Simulation summary

crystal & symmetry & case & functional & remark & result & observed \\
\hline
SrMnTeO6 & P312 & (11-20) surface, 5.1 Å film & r²SCAN & - & magnetic moment per atom 0.33 Bohr magnetons per atom & - \\
rhombohedral In$_{3}$Se$_{2}$ & R$\bar{3}$m & - & r²SCAN & - & ΔH$_{f}$ -0.48 eV/atom & - \\
orthorhombic SrCu$_{2}$O$_{3}$ & Cmmm & $\mathrm{P_{O}}$ (6-fold site), 1/18 substitution & GGA-PBEsol & - & substitution energy 4.91 eV & - \\
hexagonal ScAuAl & P$\bar{6}$2c & $\mathrm{Al_{Sc}}^{0}$, 36-atom cell, chemical potentials of the pure elements & MACE-MPA-0 (machine-learned potential) & doubtful & E$_{form}$ 1.29 eV & - \\
CdHgS2 & R-3m & (10-10) surface, 7.1 Å film & HSE & - & electron affinity χ 4.47 eV & - \\
orthorhombic silicon carbide (SiC) & Cmc2$_{1}$ & - & r²SCAN & - & average volume per atom 10.3 Å³ per atom & volume 10.35 Å³/atom (292 K, diffraction) \\
tetragonal YRh$_{2}$B$_{2}$C & I4/mmm & - & PBEsol+DMFT & - & max. long-lived d moment (PM state) 0.000 μB; max. d-shell μ$_{inst}$ 1.226 μB; quasiparticle mass enhancement 1.060 & - \\
(10$\bar{1}$0) hexagonal HfZr$_{2}$ surface & P6/mmm & 17.1 Å thick film & DFT-LDA & - & theoretical band gap 0.00 eV & bulk HfZr2 (phase not stated): band gap 0 eV (a metal, no gap) \\